{"formula": "lutetium nickel borocarbide (LuNi2B2C)", "sg": "I4/mmm", "xc": "DFT-HSE06", "lattice constant a [Å]": 3.467, "lattice constant c [Å]": 10.381, "measured": "a = 3.463 Å (298 K)"}
{"formula": "Cu12Sb4S13", "sg": "I-43m", "xc": "HSE06+D3", "lattice constant a [Å]": 10.194, "measured": "a = 10.327 Å (tetrahedrite, 298 K, X-ray diffraction)"}
{"formula": "CsCuS6", "sg": "P-1", "xc": "AM05", "remark": "it relaxed far from the starting structure", "lattice constant a [Å]": 7.433, "lattice constant b [Å]": 14.975, "lattice constant c [Å]": 11.235, "cell angle α [degrees]": 79.28, "cell angle β [degrees]": 83.44, "cell angle γ [degrees]": 80.50}
{"formula": "TlSe-type thallium indium ditelluride", "xc": "MS2", "lattice constant a [Å]": 8.461, "lattice constant c [Å]": 7.164, "measured": "a = 8.494 Å"}
{"formula": "alpha-copper(I) azide", "xc": "AM05", "remark": "it relaxed far from the starting structure", "lattice constant a [Å]": 16.452, "lattice constant c [Å]": 5.813, "measured": "a = 8.653, c = 5.594 Å"}
{"formula": "NdAlGe", "sg": "I4_1md", "xc": "AM05", "lattice constant a [Å]": 4.206, "lattice constant c [Å]": 14.662, "measured": "a = 4.231, c = 14.636 Å (tetragonal LaPtSi type, 173 K, single crystal x-ray diffraction)"}
{"formula": "La4FeSb2Se10", "sg": "Pbcm", "xc": "PBE+U", "lattice constant a [Å]": 15.720, "lattice constant b [Å]": 8.010, "lattice constant c [Å]": 13.992, "measured": "a = 15.596, b = 7.869, c = 13.96 Å (293 K, diffraction, on the paper's own axes)"}
{"formula": "fcc aluminum", "xc": "revTPSS", "lattice constant a [Å]": 4.006, "measured": "a = 4.05 Å (pure aluminum)"}
{"formula": "indium vanadate-III", "xc": "optB86b-vdW", "lattice constant a [Å]": 5.782, "lattice constant b [Å]": 8.511, "lattice constant c [Å]": 6.650, "measured": "a = 5.758, b = 8.53, c = 6.587 Å (powder X-ray diffraction, on the paper's own axes)"}
{"formula": "chalcopyrite zinc tin arsenide", "xc": "vdW-DF3-opt2", "lattice constant a [Å]": 5.888, "lattice constant c [Å]": 11.836, "measured": "a = 5.852 Å"}
{"formula": "In2BP3O12", "sg": "P6_3/m", "xc": "vdW-DF2", "lattice constant a [Å]": 8.343, "lattice constant c [Å]": 7.955, "measured": "a = 8.17, c = 7.737 Å (293 K, diffraction)"}
{"formula": "Zn2Mo3O8", "sg": "P6_3mc", "xc": "MS2", "lattice constant a [Å]": 5.754, "lattice constant c [Å]": 9.918, "measured": "a = 5.776 Å (synchrotron powder diffraction)"}